Simulation summary

2H-copper aluminum dioxide by r²SCAN -> density 5.138 g/cc, mean nearest-neighbour distance 1.875 Å, a-axis lattice constant 2.843 Å, lattice constant c 11.32 Å, mean Cu–neighbor distance (2 nearest neighbors) 1.866 Å; vs experiment: a = 2.858, c = 11.293 Å (diffraction); CuAlO2 (delafossite, R-3m): density = 5.06 g/cm³
monoclinic Tl₃TeCl (#12) by r2SCAN+rVV10 -> density 7.527 g/cc, mean nearest-neighbour distance 3.129 Å, a-axis lattice constant 12.11 Å, lattice parameter b 4.403 Å, lattice constant c 13.09 Å, conventional-cell β 100.9 deg
tetragonal BaLaMg₂ (#123) by PBEsol -> density 3.995 g/cc, mean nearest-neighbour distance 3.527 Å, a-axis lattice constant 5.823 Å, lattice constant c 3.982 Å, avg. NN distance at the La site (8 neighbors) 3.527 Å
rhombohedral KSrP (#166) by r²SCAN -> density 2.538 g/cc, mean nearest-neighbour distance 3.087 Å, a-axis lattice constant 5.327 Å, lattice constant c 25.20 Å, avg. NN distance at the K site (6 neighbors) 3.305 Å
cubic Cs₃PS₄ (#217) by PBEsol -> density 3.357 g/cc, mean nearest-neighbour distance 2.550 Å, a-axis lattice constant 8.203 Å, avg. NN distance at the Cs site (4 neighbors) 3.363 Å
In3Ga2AlSb6 (C222) by r²SCAN -> density 5.365 g/cc, mean nearest-neighbour distance 2.718 Å, a-axis lattice constant 6.340 Å, lattice parameter b 19.01 Å, lattice constant c 6.375 Å, avg. NN distance at the Sb site (4 neighbors) 2.752 Å
tetragonal Li₂GeMoN₄ (#82) by HSE06 -> density 4.198 g/cc, mean nearest-neighbour distance 1.912 Å, a-axis lattice constant 4.687 Å, lattice constant c 8.589 Å, avg. NN distance at the Li site (4 neighbors) 2.123 Å
B2 MnPd, under biaxial strain of +2.4% in the (001) plane by r²SCAN (remark: not the ground state) -> density 8.855 g/cc, mean nearest-neighbour distance 2.701 Å, shortest Pd nearest-neighbour distance 2.701 Å, distance from palladium to the furthest atom in its first coordination sphere 2.701 Å, out-of-plane strain normal to (001) -4.133 %
orthorhombic SbTaO₄ (#30) by r²SCAN -> density 7.527 g/cc, mean nearest-neighbour distance 1.933 Å, a-axis lattice constant 5.392 Å, lattice parameter b 5.303 Å, lattice constant c 5.659 Å, avg. NN distance at the Sb site (6 neighbors) 2.299 Å; vs experiment: SbTaO4 (stibiotantalite, Pna21): density = 7.583 g/cm³ (synthetic, calculated from X-ray cell)
rhombohedral ordered MgS₀.₅Te₀.₅ (#160) by r²SCAN -> density 3.102 g/cc, mean nearest-neighbour distance 2.562 Å, a-axis lattice constant 4.275 Å, lattice constant c 42.27 Å, avg. NN distance at the Mg site (4 neighbors) 2.633 Å
hexagonal Ti₃Ir₂CoAl₃ (#189) by r²SCAN -> density 8.426 g/cc, mean nearest-neighbour distance 2.554 Å, a-axis lattice constant 7.125 Å, lattice constant c 2.994 Å, avg. NN distance at the Co site (6 neighbors) 2.421 Å
tetragonal CuInSnTe₄ (#82) by HSE06 -> density 5.672 g/cc, mean nearest-neighbour distance 2.667 Å, a-axis lattice constant 6.229 Å, lattice constant c 12.18 Å, avg. NN distance at the In site (4 neighbors) 2.811 Å
Hf3SnO8 (P-43m) by HSE06 -> density 9.819 g/cc, mean nearest-neighbour distance 2.054 Å, a-axis lattice constant 5.095 Å, avg. NN distance at the Hf site (8 neighbors) 2.208 Å
orthorhombic ordered ZnSnS₀.₅SeTe₀.₅ (#25) by r²SCAN -> density 6.045 g/cc, mean nearest-neighbour distance 2.788 Å, a-axis lattice constant 3.998 Å, lattice parameter b 5.899 Å, lattice constant c 7.988 Å, avg. NN distance at the Zn site (6 neighbors) 2.868 Å
Sc4HfCu (P4/mmm) by r²SCAN -> density 5.315 g/cc, mean nearest-neighbour distance 2.977 Å, a-axis lattice constant 3.192 Å, lattice constant c 12.94 Å, avg. NN distance at the Cu site (12 neighbors) 2.917 Å
VRhSb (F-43m) by r²SCAN -> density 8.274 g/cc, mean nearest-neighbour distance 2.619 Å, a-axis lattice constant 6.048 Å, avg. NN distance at the V site (4 neighbors) 2.619 Å
hexagonal TiSn (#191) by r²SCAN -> density 6.105 g/cc, mean nearest-neighbour distance 2.878 Å, a-axis lattice constant 5.724 Å, lattice constant c 4.790 Å, avg. NN distance at the Ti site (10 neighbors) 2.881 Å
orthorhombic ruthenium monoboride (#71) by r²SCAN -> density 9.039 g/cc, mean nearest-neighbour distance 1.968 Å, a-axis lattice constant 2.918 Å, lattice parameter b 4.938 Å, lattice constant c 5.707 Å, shortest Ru–X distance (X any atom) 2.128 Å
rhombohedral ordered InAs₀.₄Sb₀.₆ (#160) by r²SCAN -> density 5.564 g/cc, mean nearest-neighbour distance 2.722 Å, a-axis lattice constant 4.513 Å, lattice constant c 55.29 Å, avg. NN distance at the In site (4 neighbors) 2.765 Å
In3GaSb4 (P-4m2) by r²SCAN -> density 5.565 g/cc, mean nearest-neighbour distance 2.780 Å, a-axis lattice constant 4.561 Å, lattice constant c 12.93 Å, avg. NN distance at the Sb site (4 neighbors) 2.796 Å
rhombohedral SnTeH₂ (#166) by r2SCAN+rVV10 -> density 6.380 g/cc, mean nearest-neighbour distance 2.272 Å, a-axis lattice constant 3.789 Å, lattice constant c 31.19 Å, avg. NN distance at the Sn site (7 neighbors) 2.263 Å
NbV3Se10 (P1) by PBEsol -> density 6.044 g/cc, mean nearest-neighbour distance 2.399 Å, a-axis lattice constant 6.255 Å, lattice parameter b 6.260 Å, lattice constant c 8.122 Å, mean Nb–neighbor distance (6 nearest neighbors) 2.532 Å
K2NaSbS2Se2 (Fmm2) by r²SCAN -> density 3.226 g/cc, mean nearest-neighbour distance 2.673 Å, a-axis lattice constant 11.19 Å, lattice parameter b 11.26 Å, lattice constant c 7.272 Å, mean Na–neighbor distance (6 nearest neighbors) 3.154 Å
rhombohedral BePbSSe (#160) by PBEsol -> density 5.625 g/cc, mean nearest-neighbour distance 2.409 Å, a-axis lattice constant 3.621 Å, lattice constant c 25.53 Å, avg. NN distance at the Be site (6 neighbors) 2.858 Å